Sr₂ZnAsBi (P2₁/m, #11) by HSE06 → calculated bandgap energy 0.7 eV
TiHfS2Se2 (P-3m1), at 6 GPa by HSE06+D3(BJ) → calculated bandgap energy 0.0 eV
ZnAlB₄ (P6/mmm, #191) by r2SCAN → calculated bandgap energy 0.0 eV
Hg₃SSe₂ (C2/c, #15) by HSE06 → calculated bandgap energy 2.4 eV
Zr₄SnPN₂ (P-6m2, #187) by HSE06 → calculated bandgap energy 0.0 eV
TaNbMoP₃ (R3, #146) by HSE06 → calculated bandgap energy 0.0 eV
SrBi₂O₆ (P-31m, #162) by LDA → calculated bandgap energy 1.4 eV [measured: optical gap = 2.0 eV (diffuse reflectance)]
BaMgSF₂ (P4mm, #99) by MN12-SX → calculated bandgap energy 4.0 eV
Na₂InYI₆ (R3, #146), using the Na₂InBiI₆ cell parameters by WC → calculated bandgap energy 2.6 eV
Cd₄HgTe₅ (I-4, #82) by r2SCAN0 → calculated bandgap energy 2.0 eV [measured: Cd4HgTe5 (alloy, F-43m): band gap = 1.05 eV (300 K, optical transmission)]
GaAl₂Sb₃ (P3m1, #156), pressurized to 6 GPa by evGW0@r2SCAN → calculated bandgap energy 1.5 eV
CuPt-ordered GaAlAs₂ (R3m, #160), +1.5% isotropic strain within the (0001) plane by evGW0@r2SCAN → calculated bandgap energy 1.6 eV
Cs₂ThBr₂I₄ (C2/m, #12) by HSE06 → calculated bandgap energy 4.2 eV
RbLaO₂ (R-3m, #166) by LDA → calculated bandgap energy 3.3 eV
SnSi3 (Cm), +3% biaxial strain in the (001) plane by HSE06 → calculated bandgap energy 0.7 eV
InAs (I4/m, #87) by HISS → calculated bandgap energy 0.0 eV [measured: InAs (F-43m): band gap = 0.36 eV]